Crystal; Symmetry; Case; Method; Remark; Result; experiment
CaMg₂Cu₂; P1̄, No. 2; -; r²SCAN; -; bulk modulus K 46 GPa; -
Sc6RuBi2; P-62m; -; optB88-vdW; -; DOS within ~0.4 eV of EF 1.048 states/eV per atom; -
Ir₇Pt; Fm3̄m, No. 225; Oᵢ (q = 0) center, 32-atom cell; DFT-LDA; -; DOS within ~0.4 eV of EF 1.057 states/eV per atom; -
ordered Ga₀.₈₇₅Al₀.₁₂₅As; R3, No. 146; Ti_Ga center (site 3 of 3), 1 in 14; r²SCAN+D3(BJ); -; "net spin magnetic moment per cell 0.926 Bohr magnetons; max. atomic spin moment ms 0.713 Bohr magnetons"; -
K₂CN₂(100) surface; C2/m, No. 12; 8.1 Å film; HSE; -; electron affinity χ 1.09 eV; -
Sr₂MgPd₃Ge₄; C222, No. 21; Ba_Sr center, 1 in 6; r²SCAN; -; energy of substitution 0.19 eV; -
Y3IrAg2; P-3m1; (10-10) surface, 17.1 Å film; r²SCAN; -; workfunction 3.29 eV; -
IrRh₂Co₂Ni₃; Fmmm, No. 69; -; r²SCAN; -; mean atomic volume 12.2 Å³/atom; -
PtTa₂S₆; C2/m, No. 12; -; rVV10; -; mean atomic volume 20.0 Å³/atom; -
BiAsSe(110) surface; Pnma, No. 62; 5.2 Å film; r²SCAN+D3(BJ)-ATM+SOC; -; electron affinity χ 3.60 eV; -
La₃MnGaS₇; P6₃, No. 173; -; HSE; not the ground state; mean atomic volume 23.1 Å³/atom; volume = 22.68 Å³/atom (diffraction)
Sc₂ZrCo₃; P4/mmm, No. 123; -; PBEsol+DMFT; -; "maximum dynamically screened moment of a d shell in the paramagnetic state 0.366 Bohr magnetons; largest unscreened (instantaneous) d-shell local moment 1.468 Bohr magnetons"; -
Cu₂MnGeSe₄; I4̄2m, No. 121; Oᵢ (q = 0) center, 32-atom cell, from the pure elements; GGA-PBEsol; -; formation energy E_f -0.22 eV; -
Fe₂Pd₇(010) surface; Fmmm, No. 69; 11.3 Å film; r²SCAN; -; magnetization M 1.04 μ_B/atom; -
Ca₃Ga₂Ge₂(100) surface; Immm, No. 71; 10.1 Å film; GAM; -; DOS within ~0.2 eV of EF 0.748 states/eV per atom; -
LaNi2SbC; Cmcm; -; DFT-LDA; -; DOS within ~0.4 eV of EF 0.749 states/eV per atom; -